| compound | symmetry | measured | theory | V/N [Å³ per atom] |
|---|---|---|---|---|
| CrSnO4 | I41md | - | r²SCAN+U | 10.8 |
| VMnNi2Sb2 | P-4m2 | - | DFT (PBE) | 17.2 |
| SbO2F | C2/m | - | r²SCAN+rVV10 | 12.6 |
| CoPtO4 | P2/m | - | DFT (r2SCAN) | 9.6 |
| BiI3-type arsenic triiodide | - | volume 40.19 Å³/atom (diffraction) | r²SCAN+D4 | 39.7 |
| thulium oxyselenide (Tm2O2Se) | P-3m1 | - | DFT (r2SCAN) | 16.4 |
| Ta3S2 | Aem2 | volume 18.05 Å³/atom (diffraction) | r²SCAN+rVV10 | 18.1 |
| NbNBr | Pmmn | - | r²SCAN+D3 | 19.3 |
| Ba2YMoO6 | I4/mmm | - | r²SCAN+U | 14.9 |
| Cs4Tc2TeCl10 | I4/mmm | - | r²SCAN+rVV10 | 32.3 |
| Hf2GeH4 | I4/mcm | - | DFT (PBE) | 9.4 |
| SmO(OH) | P2_1/m | - | vdW-DF-cx | 11.8 |